With MACE-MPA-0 (machine-learned potential), we obtain for Y₆CSb₂S₃ (C2/m, No. 12) (remark: without LO-TO splitting) a maximum zone-center phonon frequency (no LO-TO splitting) of 448 cm⁻¹.

Calculations on Ba₂CoCuN (P4/mmm, No. 123) with DFT-PBEsol (remark: without LO-TO splitting) yield a maximum zone-center phonon frequency (no LO-TO splitting) of 829 cm⁻¹.

Calculations on LuTiTaO6 (P-31c) with SevenNet-0 (machine-learned potential) (remark: without LO-TO splitting) yield a maximum zone-center phonon frequency (no LO-TO splitting) of 726 cm⁻¹.

With r²SCAN+D3(BJ), we obtain for C₆HBr₂N₃O₆ (C2, No. 5) (external pressure of 4.5 GPa) (remark: without LO-TO splitting) a maximum zone-center phonon frequency (no LO-TO splitting) of 3276 cm⁻¹.

With DFT (LDA), we obtain for carbon diselenide (CSe₂) (P4₂/mnm, No. 136) (external pressure of 3 GPa) (remark: without LO-TO splitting) a maximum zone-center phonon frequency (no LO-TO splitting) of 1298 cm⁻¹.

Experiment gives unstrained PbS (Fm-3m) a highest zone-centre phonon of 65 cm⁻¹ (at 300 K). With DFT-r2SCAN, we obtain for galena (lead(II) sulfide) (Fm-3m, No. 225) (ε_biax = -0.5% in the (110) plane) (remark: without LO-TO splitting) a maximum zone-center phonon frequency (no LO-TO splitting) of 59 cm⁻¹.

Calculations on ScTeCl (Pmmn, No. 59) with rev-vdW-DF2 (remark: without LO-TO splitting) yield a maximum zone-center phonon frequency (no LO-TO splitting) of 289 cm⁻¹.

Calculations on Cr2Br7Cl (Cm) with rVV10 (remark: without LO-TO splitting) yield a maximum zone-center phonon frequency (no LO-TO splitting) of 304 cm⁻¹.

Calculations on C₂₀H₁₄N₂S₆ (P2₁/c, No. 14) (external pressure of 1.5 GPa) with r²SCAN+D3(BJ) (remark: without LO-TO splitting) yield a maximum zone-center phonon frequency (no LO-TO splitting) of 3203 cm⁻¹.

Calculations on Sn3ZnSe4 (R-3m) with PET-MAD-S 1.6 (machine-learned potential) (remark: without LO-TO splitting) yield a maximum zone-center phonon frequency (no LO-TO splitting) of 175 cm⁻¹.

With PET-OMat-S (machine-learned potential), we obtain for WCu₇ (Fm-3m, No. 225) (remark: without LO-TO splitting) a maximum zone-center phonon frequency (no LO-TO splitting) of 249 cm⁻¹.

Calculations on Cd₇HgS₆Se₂ (P3m1, No. 156) with Stillinger-Weber (force field) (remark: without LO-TO splitting) yield a maximum zone-center phonon frequency (no LO-TO splitting) of 377 cm⁻¹.

With PET-OMAD-S (machine-learned potential), we obtain for Ag₆BiPS₆ (R3, No. 146) (remark: without LO-TO splitting) a maximum zone-center phonon frequency (no LO-TO splitting) of 426 cm⁻¹.

With DFT-HSE06, we obtain for LaHgGa (P6₃/mmc, No. 194) (remark: without LO-TO splitting) a maximum zone-center phonon frequency (no LO-TO splitting) of 172 cm⁻¹.

With SevenNet-l3i5 (machine-learned potential), we obtain for Mg₂Zr₂PdAuIn₂ (P-4m2, No. 115) (remark: without LO-TO splitting) a maximum zone-center phonon frequency (no LO-TO splitting) of 216 cm⁻¹.

With MACE-MPA-0 (machine-learned potential), we obtain for Sb2Se (C2/m) (remark: doubtful: it relaxed to a cell whose proportions differ from the given one's by over 8%; without LO-TO splitting) a maximum zone-center phonon frequency (no LO-TO splitting) of 201 cm⁻¹.

With DFT-PBEsol, we obtain for Cu₂SnSTe₂ (P3m1, No. 156) (remark: without LO-TO splitting) a maximum zone-center phonon frequency (no LO-TO splitting) of 197 cm⁻¹.

Calculations on AgCu3Al3 (R3m) with SevenNet-l3i5 (machine-learned potential) (remark: without LO-TO splitting) yield a maximum zone-center phonon frequency (no LO-TO splitting) of 331 cm⁻¹.

With DFT (LDA), we obtain for TlRhSe₂ (R-3m, No. 166) (remark: without LO-TO splitting) a maximum zone-center phonon frequency (no LO-TO splitting) of 231 cm⁻¹.

Calculations on Cs2SeO3 (P321) with PET-OMAD-S (machine-learned potential) (remark: without LO-TO splitting) yield a maximum zone-center phonon frequency (no LO-TO splitting) of 790 cm⁻¹.

With DFT-PBEsol, we obtain for TaCoIr (P63/mmc) (remark: without LO-TO splitting) a maximum zone-center phonon frequency (no LO-TO splitting) of 246 cm⁻¹.

With SevenNet-l3i5 (machine-learned potential), we obtain for Zr₂HgAl (P4/mmm, No. 123) (remark: without LO-TO splitting) a maximum zone-center phonon frequency (no LO-TO splitting) of 316 cm⁻¹.

When Cu3SbS4 (I-42m) is measured, the highest zone-centre phonon is 344 cm⁻¹ (film, Raman). Calculations on Cu₃SbS₄ (P-43m, No. 215) with MACE-MPA-0 (machine-learned potential) (remark: without LO-TO splitting) yield a maximum zone-center phonon frequency (no LO-TO splitting) of 278 cm⁻¹.

Calculations on CaZn₂S₃ (C2/m, No. 12) with PET-OMat-S (machine-learned potential) (remark: without LO-TO splitting) yield a maximum zone-center phonon frequency (no LO-TO splitting) of 287 cm⁻¹.